First-principles data

| Formula | Space group | System | Method | net spin moment [μ_B/atom] | measured |
|---|---|---|---|---|---|
| TaIrCo4 | #216 | - | r2SCAN | 1.2 | - |
| NiPd5 | #65 | - | v2-sregTM | 0.4 | - |
| SrCr2C2 | #139 | - | r2SCAN+rVV10 | 0.8 | - |
| DySBr | #59 | - | LDA | 1.7 | - |
| HfRuFe4 | F-43m | - | r2SCAN | 1.9 | - |
| Heusler MnFe2Ge | - | - | vdW-DF-cx | 0.8 | MnFe2Ge (alloy, P63/mmc): saturation moment per atom = 1.375 μB (saturation magnetization) |
| Ni3AgN | #221 | +3% (001) biaxial strain | HSE06 | 0.4 | - |
| Ca4Pt2FeNiN2 | I4/mmm | +1.6% biaxial strain in the (001) plane | EV93 | 0.2 | - |